Cl2 Cr1 (space group Pnnm, no. 58); r2SCAN+U; calculated energy gap 1.90 eV
Ge1 In2 Na2 S6 (space group Cc, no. 9); vdW-DF-cx; calculated energy gap 2.26 eV [observed: band gap 3.17 eV (powder, 298 K, UV-vis diffuse reflectance)]
Bi1 P1 S4 (space group Ibca, no. 73); PBE0; calculated energy gap 3.16 eV
chalcopyrite AgFeSe2 (space group I-42d); HSE06+D3; calculated energy gap 1.65 eV [observed: band gap 0.23 eV (chalcopyrite)]
HgSb4S8 (space group C2/c); hybrid DFT (HSE06); calculated energy gap 2.20 eV [observed: band gap 1.6 eV (295 K, p-type)]
Br2 La1 S2 Sb1 (space group P2_1/c, no. 14); DFT (PBEsol); calculated energy gap 2.04 eV
S2 Zn1 (space group Pa-3, no. 205), r2SCAN-optimized structure; G₀W₀@r2SCAN, plus r2SCAN's shift by spin-orbit coupling; calculated energy gap 2.71 eV [observed: band gap 2.7 eV]
corundum-type Mg4Ta2O9, r2SCAN-optimized structure; evGW0; calculated energy gap 7.30 eV
zinc-blende AlAs (space group F-43m), on the r2SCAN structure; LC-ωPBE; calculated energy gap 6.30 eV [observed: band gap 2.16 eV]
CsCl-type CsI (space group Pm-3m); optB88-vdW; calculated energy gap 3.88 eV [observed: band gap 6.2 eV]
Ba3 P4 S16 Tb2 (space group Pbcn, no. 60); PBE0 (remark: 4f levels left out); calculated energy gap 4.17 eV
I5 Nb1 (space group P-1, no. 2), geometry optimized at the r²SCAN+rVV10 level; G₀W₀@HSE06; calculated energy gap 1.66 eV [observed: I5 Nb1 (phase not stated): band gap 1.0 eV]
zinc-blende CuCl (space group F-43m, no. 216), r2SCAN-optimized structure; PBEsol with ACBN0's U's; calculated energy gap 2.65 eV [observed: band gap 3.4 eV (sphalerite, 4.2 K, direct)]
Cl3 Zr1 (space group P6_3/mcm, no. 193); vdW-DF-cx; calculated energy gap 0.00 eV
half-Heusler HoNiSb, r2SCAN-optimized structure; hybrid DFT (HSE06) (remark: 4f levels left out); calculated energy gap 0.44 eV [observed: band gap 0.15 eV (thermal activation gap)]
Ca(OH)2 (space group P-3m1); optB86b-vdW; calculated energy gap 4.31 eV